* Ni2YSi2 (space group I4/mmm, #139): r2SCAN (remark: without LO-TO splitting) top zone-centre optical mode 387 cm^-1
* MoSSe (space group Cm, #8), biaxially strained by +2.25% in the (100) plane, cell otherwise fixed: GFN1-xTB (tight binding) (remark: doubtful: it relaxed to a cell whose proportions differ from the given one's by over 8%; without LO-TO splitting) top zone-centre optical mode 357 cm^-1; vs experimental value: MoSSe (Janus 2H-type monolayer, P3m1): highest zone-centre phonon 444 cm⁻¹ (monolayer, 10 K, Raman)
* V3Ta2WC3 (space group P3m1, #156): PBEsol (remark: without LO-TO splitting) top zone-centre optical mode 685 cm^-1
* Hf2GeSiO8 (space group Cmm2, #35): MACE-MPA-0 (machine-learned potential) (remark: without LO-TO splitting) top zone-centre optical mode 829 cm^-1
* CuGeSiP3 (space group Cm, #8): r2SCAN (remark: without LO-TO splitting) top zone-centre optical mode 503 cm^-1
* CGe9Si2 (space group P3m1, #156): PBEsol (remark: without LO-TO splitting) top zone-centre optical mode 606 cm^-1
* AuRb2Br (space group R-3m, #166): GAM (remark: without LO-TO splitting) top zone-centre optical mode 85 cm^-1
* SnPtLaLi (space group F-43m, #216): PBEsol (remark: without LO-TO splitting) top zone-centre optical mode 290 cm^-1
* Mg4ZnS4Te (space group Imm2): PET-MAD-S 1.6 (machine-learned potential) (remark: without LO-TO splitting) top zone-centre optical mode 390 cm^-1
* In4GaN5 (space group Imm2): r2SCAN (remark: without LO-TO splitting) top zone-centre optical mode 633 cm^-1
* CuGePO (space group R3m): SevenNet-0 (machine-learned potential) (remark: without LO-TO splitting) top zone-centre optical mode 577 cm^-1
* Al2Zr (space group P6/mmm, #191), uniaxial strain ε = -3% along [1-100]: HSEsol (remark: without LO-TO splitting) top zone-centre optical mode 450 cm^-1
* In3Pd2 (space group P-3m1, #164), biaxially strained by -2.4% in the (0001) plane, cell otherwise fixed: PBEsol (remark: doubtful: the k-mesh, or the interpolation on it, may be too coarse; without LO-TO splitting) top zone-centre optical mode 201 cm^-1
* In3GaAlP5 (space group Imm2): r2SCAN (remark: without LO-TO splitting) top zone-centre optical mode 427 cm^-1
* Al2Cs2As2S (space group C2/m, #12): PET-OMat-S (machine-learned potential) (remark: without LO-TO splitting) top zone-centre optical mode 385 cm^-1
* Y2Se3 (space group R-3c, #167): HSE06 (remark: without LO-TO splitting) top zone-centre optical mode 202 cm^-1
* TaRu5Al4 (space group P4/mmm): PBEsol (remark: without LO-TO splitting) top zone-centre optical mode 361 cm^-1
* AlGa5P6 (space group Pmm2, #25): PBEsol (remark: without LO-TO splitting) top zone-centre optical mode 440 cm^-1
* BiLaNa2TeS3 (space group Pm, #6), uniaxial strain ε = +0.5% along [001]: r2SCAN (remark: without LO-TO splitting) top zone-centre optical mode 247 cm^-1
* Hg3ZnS2Te2 (space group Pmm2), +2.4% biaxial strain in the (001) plane: LDA (remark: without LO-TO splitting) top zone-centre optical mode 253 cm^-1
* cubic BaFeO3 (space group Pm-3m), +1.2% biaxial strain in the (111) plane: HSE06 (remark: without LO-TO splitting) top zone-centre optical mode 440 cm^-1
* In2CoSc3 (space group P4/mmm, #123), ε_biax = -1.2% in the (110) plane: PET-OMat-S (machine-learned potential) (remark: without LO-TO splitting) top zone-centre optical mode 274 cm^-1
* AgNCO (space group P2_1/m, #11), ε_biax = +2% in the (001) plane: rVV10 (remark: without LO-TO splitting) top zone-centre optical mode 2150 cm^-1; vs experimental value: unstrained AgNCO (P21/m): highest zone-centre phonon 2152 cm⁻¹ (powder, FT-IR absorption)
* Ni2In2Te (space group P-6m2, #187): PBEsol (remark: without LO-TO splitting) top zone-centre optical mode 290 cm^-1